DFT results

Formula	Space group	System	Method	Remark	Result	observed
hexagonal Ga2S3	P61	-	GW (G0W0@r²SCAN)	-	calculated band-gap energy 3.38 eV	Ga2S3 (monoclinic, Cc): band gap = 3.05 eV (single crystal, 300 K, thermoreflectance)
PbHf2ZrO7	P21/m	-	sX-LDA	-	calculated lowest direct bandgap 4.250 eV	-
CrS2	#205	-	rev-vdW-DF2	-	net magnetization 0.68 μB/atom	-
PtNi3Si2	#187	-	HSE06	-	density of states within about 0.2 eV of the Fermi energy 0.337 states/eV per atom	-
H2Cd2O3	#164	-	rev-vdW-DF2	-	E_form -1.10 eV atom⁻¹	-
BaVBr6	#148	-	PBEsol	-	mass density 4.983 g/cm3; mean NN distance 2.571 Å; lattice parameter a 9.589 Å; c lattice constant 8.382 Å; d_avg (Br site to first-shell neighbours) 2.454 Å	-
CsRb3Cu2Sn2	#6	+1% biaxial strain in (010), no Poisson relaxation	PBEsol	-	mean NN distance 3.084 Å; distance from tin to the closest atom in its first coordination shell 2.488 Å; distance from Sn to its farthest first-shell neighbor 2.500 Å	-
MgCdZnSnS4	I-4	-	HSE06	-	average electron effective mass 0.53 m₀	-
CrMoCN	#156	+1% equibiaxial strain in (0001)	WC	-	density of states within about 0.2 eV of the Fermi energy 0.499 states/eV per atom; avg. Fermi velocity vF 4.063 10⁵ m/s	-
WO3	#113	strained +1.5% in shear between [110] and [001]	CHGNet 0.3.0 (machine-learned potential)	-	E_strain 0.491 meV per atom; shear stress τ 0.720 GPa	-
NpIr2Ge2	#139	-	LDA	-	net magnetization 0.78 μB/atom	-
TiNb3CN3	#156	+1.6% equibiaxial strain in (0001)	PBEsol	-	calculated band-gap energy 0.00 eV	-
Ag5Zn3	#123	-	PET-MAD-S 1.6 (machine-learned potential)	-	Hill-averaged shear modulus GH 27.18 GPa; VRH Young's modulus 73.64 GPa; second-order elastic constant C11 124.2 GPa; second-order elastic constant C12 58.63 GPa; second-order elastic constant C13 75.80 GPa; second-order elastic constant C33 94.08 GPa	-
C4H12Br4FeP	#216	at a pressure of 1.5 GPa	evGW0@r²SCAN	-	calculated band-gap energy 5.39 eV	-
tetragonal YC2	-	-	vdW-DF	-	calculated band-gap energy 0.00 eV	band gap = 0 eV (CaC2 type (C11a), body-centred tetragonal, a metal, no gap)
SnC	#156	-	TPSS	doubtful: it includes the strain energy of another functional's geometry	E_form 1.13 eV atom⁻¹	-
Mg2Pd5Ag3Au2	Cm	-	WC	-	cell volume per atom 15.9 Å^3/atom	-
HfNiGa	P-62m	-	WC	-	density of states within about 0.2 eV of the Fermi energy 0.324 states/eV per atom	-
MnCo4Ga3	#47	+0.8% equibiaxial strain in (100)	PET-OMat-S (machine-learned potential)	-	cell volume per atom 12.0 Å^3/atom	-
BaMg2Ag3	#123	-	AM05	-	calculated band-gap energy 0.00 eV	-
Ag4TeF2	#139	-	HSE06+D3	-	calculated lowest direct bandgap 3.541 eV	-
NaAl2S3I	#8	-	HSE06	-	cell volume per atom 26.8 Å^3/atom	-
LiTaO2	#194	-	HSE06	-	calculated lowest direct bandgap 2.561 eV	-
CaCdAs	#12	-	r2SCAN	-	transverse sound velocity vt of the polycrystalline aggregate 2.316 km/s; ΘD (elastic) 260.0 K	-
AsSeI	#12	-	rVV10	-	bulk modulus 24 GPa	-
scheelite-type CaWO4	-	+3% strain along the [001] axis, no transverse cell relaxation	optB88-vdW	-	calculated lowest direct bandgap 4.093 eV	-
InGaAl4Sb2As4	#12	-	PET-OMat-S (machine-learned potential)	-	bulk modulus 59 GPa	-
IrCr2BiO8	#65	-	r2SCAN	doubtful	density of states within about 0.4 eV of the Fermi energy 0.216 states/eV per atom; spin polarisation of the electronic states near the Fermi level 77.85 %; largest local magnetic moment (spin contribution) 2.636 μ_B	-
CaAuAs	#187	-	HSE06	-	E_form -0.90 eV atom⁻¹	-
Br	#71	-	LDA (VWN)	-	calculated band-gap energy 0.00 eV	-
BaCa2Ag2Ga2	R-3m	on the lattice of BaCa2Zn2Ga2	SCAN+rVV10	-	calculated band-gap energy 0.00 eV	-
PoPBr	#156	-	PET-MAD-S 1.6+D3(BJ) (machine-learned potential)	-	E_form -0.14 eV atom⁻¹	-